Computed values

At the SevenNet-0 (machine-learned potential) level, UWN₄ (space group P4/mmm, #123) shows a volume of 11.0 Å³ per atom.

According to hybrid DFT (HSE06), the (100) BiAlO₃ surface (space group Pnma, #62) (slab thickness = 8.1 Å) has a calculated smallest direct gap of 3.642 eV.

According to DFT (r2SCAN), a neutral Ni vacancy (site 2 of 2) in Pd2Ni3GeSi3 (space group Amm2) (36-atom cell, from the pure elements) has a defect formation energy of 1.19 eV.

At the DFT (r2SCAN) level, the (11-20) Ru₃Ni surface (space group P-6m2, #187) (slab thickness = 8.0 Å) shows a surface energy of 3.22 J/m².

According to hybrid DFT (HSE06), a neutral silver-on-tin antisite in Ag₄SnSe₅ (space group I4/m, #87) (40-atom supercell) has a density of states within about 0.4 eV of the Fermi level of 0.366 states/eV per atom.

According to DFT-LDA, a two-dimensional crystal of CdSnSCl₂ (space group Cmcm, #63) (1 ML) has a calculated smallest direct gap of 2.908 eV.

According to r2SCAN+rVV10, a two-dimensional crystal of HfZrS₂Te₂ has an electron affinity of 4.98 eV.

According to HSE12, La₂PtAl (space group R3m, #160) has a calculated band gap of 0.00 eV.

At the N12 level, Ta3Mo2 (space group I4/mmm) shows a calculated band gap of 0.00 eV.

At the EAM (force field) level, the (010) TiMo surface (space group Pmmn, #59) (slab thickness = 14.1 Å) shows a surface energy of 1.95 J/m².

At the DFT (r2SCAN) level, Ga₂Al₂P₃Sb (space group C2, #5) shows a calculated widest gap near the Fermi level of 1.391 eV and a calculated gap between filled and empty levels of 1.391 eV.

According to DFT (r2SCAN), a neutral hydrogen interstitial defect in Zr₂PtGa₂ (space group P4/mbm, #127) (30-atom supercell) has a largest shift of a host atom of 0.071 Å.

When PbSe0.5Te0.5 (alloy, Fm-3m) is measured, the band gap is 0.3 eV (300 K, optical gap). According to hybrid DFT (HSE06), Pb₂SeTe (space group Pmm2, #25) has a calculated band gap of 0.89 eV.

At the rVV10 level, scandium on the lead site in scrutinyite (PbO₂) (sublattice concentration 1/8) (remark: doubtful: it includes the strain energy of another functional's geometry) shows a substitution energy of -5.26 eV.

According to DFT (PBEsol), HfTiSi (space group P4/nmm) has a lowest optical phonon at the zone centre (negative if imaginary) of 108.3 cm⁻¹.

According to PBEsol+DMFT, Ta₄MoC₄ (space group I4/m, #87) has a largest lasting moment of a d shell in the paramagnet of 0.094 μB, a largest instantaneous moment of a d shell of 1.736 μB and a mass enhancement of the quasiparticles of 1.047.

At the HSE06+D3 level, TiSn₃S₃Se₅ (space group Pm, #6) shows a mean spacing of the layers of 6.215 Å.

At the optB88-vdW level, a two-dimensional crystal of Hf₂SnSe₆ (space group C2/m, #12) (2-layer stack) shows a cleavage energy of 0.36 J/m².

At the vdW-DF2 level, Fe substituting for Rh in NbRhCu4 (space group F-43m) (1 in 4) (remark: doubtful: it includes the strain energy of another functional's geometry) shows a substitution energy of 1.31 eV.

According to HSE06+D3(BJ), HfZrVTeSe₅ (space group P1, #1) has a density of states within about 0.4 eV of the Fermi level of 0.252 states/eV per atom, a spin polarisation near the Fermi level of 39.98 % and a largest spin moment on one atom of 1.753 μB.

According to r2SCAN+rVV10, a neutral tellurium vacancy defect (next to 2 Mo and 1 W) in W₂TiMoTe₈ (space group Pmm2, #25) (24-atom supercell) has a mean outward shift of the defect site's first shell of neighbours of -0.073 Å and a largest shift of a host atom of 0.107 Å.

According to rMS-RPBEl, lead on the tantalum site (site 1 of 2) in TiTa₂WN₄ (space group P3m1, #156) (sublattice concentration 1/8) (remark: doubtful: it includes the strain energy of another functional's geometry) has a substitution energy of 6.75 eV.

According to DFT (r2SCAN), copper on the cobalt site (site 2 of 2) in Co₃Pd (space group I4/mmm, #139) (x_Cu = 16.7%) has a lattice constant a of 3.719 Å, a lattice constant c of 7.007 Å, a mean distance from the doped site to its 12 nearest neighbours of 2.583 Å and a change in volume per atom of 0.781 %.

At the DFT (PBEsol) level, MnRhP (space group Pnma) shows an energy of formation of -0.65 eV per atom.

According to DFT (PBEsol), ZrNbIr₁₀ (space group C2/m, #12) has a volume of 14.7 Å³ per atom.

At the TASK level, Sc₄SbBi₃ (space group P2/c, #13) shows a density of states within about 0.4 eV of the Fermi level of 0.127 states/eV per atom.

At the MVS level, the (101) CsCo₂S₂ surface (space group I4/mmm, #139) (slab thickness = 10.7 Å) shows a density of states within about 0.2 eV of the Fermi level of 0.586 states/eV per atom, a spin polarisation near the Fermi level of -99.66 % and a largest spin moment on one atom of 2.259 μB.

According to DFT (PBEsol), Na substituting for Sr in Sr2MgRhO6 (space group R-3) (1 in 6) (remark: not the ground state; doubtful) has a substitution energy of 4.45 eV.

According to MACE-MPA-0+D3(BJ) (machine-learned potential), a two-dimensional crystal of Bi₂S₂Te (space group R-3m, #166) (1 ML) has an energy of formation of -0.29 eV per atom.

According to DFT (r2SCAN), a neutral potassium vacancy defect in CsKIn₂Pb₂ (space group P4mm, #99) (relative to the pure elements, supercell of 24 atoms) has a defect formation energy of 1.31 eV.

At the hybrid DFT (HSE06) level, AlBiS2 (space group P2/c) shows a calculated band gap of 0.00 eV.

At the PET-OMat-S+D3(BJ) (machine-learned potential) level, Cs₂GeI₄ (space group I4/mmm, #139) shows a lowest optical phonon at the zone centre (negative if imaginary) of -53.20 cm⁻¹.